Simulation summary

Ni in Fm-3m; WC; mean atomic volume 10 Å³ per atom; vs measured: volume = 10.94 Å³/atom (diffraction)
monoclinic SbGaSe2Te in Cm, #8, (100) in-plane biaxial strain of -0.5%; PBE+D3(BJ); mean atomic volume 25 Å³ per atom
trigonal TiHf2Ba3O9 in P-3m1, #164; GGA-PBE (remark: doubtful: it includes the strain energy of another functional's geometry); E_form -3.3 eV atom⁻¹
tetragonal TaScO4 in P-4m2, #115; GGA-PBEsol; electron effective mass 0.65 mₑ
orthorhombic Pb2Si2CGe3 in Amm2, #38, same cell size and shape as Sn2Si2CGe3; GGA-PBEsol; electronic density of states near the Fermi level (within about 0.2 eV) 0.314 states/eV per atom
tetragonal ZnCd2Te3 in I-4m2, #119; GGA-PBEsol; cell length a 4.481 Å; unit cell dimension c 19.15 Å; density ρ 5.814 g/cm^3; mean nearest-neighbour (NN) spacing 2.727 Å
AgCl, nanosheet; GGA-PBE; E_form -0.4 eV atom⁻¹
trigonal Ga2In2SSe3 in P3m1, #156, (0001) in-plane biaxial strain of -2.4%; PBE+D3(BJ); electron effective mass 0.13 mₑ
trigonal Ga3NP2 in P3m1, #156; GGA-PBEsol; cell length a 3.639 Å; unit cell dimension c 8.942 Å; density ρ 4.617 g/cm^3; mean nearest-neighbour (NN) spacing 2.153 Å
orthorhombic Al4NiCo2Ir in Pmm2, #25; SevenNet-l3i5 (machine-learned potential); E_form -0.7 eV atom⁻¹
orthorhombic Cd3PSb in Pmm2, #25; PET-MAD-S 1.6 (machine-learned potential) (remark: without LO-TO splitting); top zone-centre optical mode 228 cm⁻¹
monoclinic Cd3S2Se in Cm, #8, (100) in-plane biaxial strain of -2.25%; HSE06@PBE; calculated smallest direct gap 1.731 eV
cubic K2TeCl6 in Fm-3m, #225; HSE06@PBE; calculated smallest direct gap 3.419 eV
orthorhombic RbNa3F4 in Cmmm, #65; GGA-PBE; mean atomic volume 16 Å³ per atom
tetragonal AlSb in I-4m2, #119; DFT-LDA; mean atomic volume 22 Å³ per atom; vs measured: AlSb (F-43m): volume = 28.86 Å³/atom (diffraction)
trigonal Se in P3221, #154, 2 GPa; PBE+D3(BJ); mean atomic volume 23 Å³ per atom; vs measured: Se (P3121) at ambient pressure: volume = 26.10 Å³/atom (diffraction)
cubic InPdLi2 in F-43m, #216, +2% uniaxial strain parallel to [111]; revPBE; mean atomic volume 17 Å³ per atom
PdRuCo8 in P2/m, -1% biaxial strain in the (010) plane; r²SCAN; net spin moment 1.6 Bohr magnetons per atom
Na2WSe4 in Fd-3m; PET-MAD-S 1.6 (machine-learned potential) (remark: without LO-TO splitting); top zone-centre optical mode 310 cm⁻¹
trigonal BiSnPdAu in P3m1, #156; r²SCAN; E_form -0.2 eV atom⁻¹
trigonal GeSi3O8 in P3, #143, +0.8% uniaxial strain parallel to [0001]; DFT-LDA; calculated smallest direct gap 4.852 eV
fluorite-type Al2Au, +1.6% uniaxial strain parallel to [001]; PET-OMat-S (machine-learned potential); lowest ω_opt(Γ) (< 0 if imaginary) 205.1 cm⁻¹
MoReS4, nanosheet, uniaxial ΔL/L0 = +1.6% along the in-plane direction orthogonal to a shortest lattice vector; GGA-PBEsol; electronic density of states near the Fermi level (within about 0.2 eV) 0.488 states/eV per atom; strain energy per atom 1.799 meV per atom; uniaxial stress as force per unit width (positive for tension) 1.400 N/m
tetragonal NaInO in P4/mmm, #123; MACE-MPA-0 (machine-learned potential); mean atomic volume 17 Å³ per atom
rutile-type PdF2; DFT-LDA; mean atomic volume 13 Å³ per atom; vs measured: volume = 13.87 Å³/atom (diffraction)
trigonal Bi4SnTe7 in P-3m1, #164, (0001) in-plane biaxial strain of +2.4%; vdW-DF-C09 (remark: doubtful: the gap is so narrow that the bands may be inverted); directionally averaged hole effective mass (harmonic mean) 0.070 mₑ
hexagonal Ga2NP in P-6m2, #187; PBE+D3(BJ); E_form 0.4 eV atom⁻¹
trigonal ZnSiCl6 in P3, #143; r²SCAN; total-energy difference E − E(ordered R-3) 7.084 meV per atom
tetragonal NaC in I41/acd, #142, (001) in-plane biaxial strain of +2.25%; GGA-PBE; calculated band-gap energy 3.5 eV
PbVO3 in P4mm, spins alternating (100) planes; PBE+D3(BJ) (remark: doubtful); energy difference E − EFM (reference initialized as FM) -6.57 meV per V atom
hexagonal SnO2 in P63mc, #186; PBE+D3(BJ); E_form -1.6 eV atom⁻¹; vs measured: SnO2 (tetragonal, P42/mnm): formation enthalpy = -1.9956 eV/atom (298 K)
trigonal Nb4CN3 in P-3m1, #164; DFT-LDA; electronic density of states near the Fermi level (within about 0.2 eV) 0.363 states/eV per atom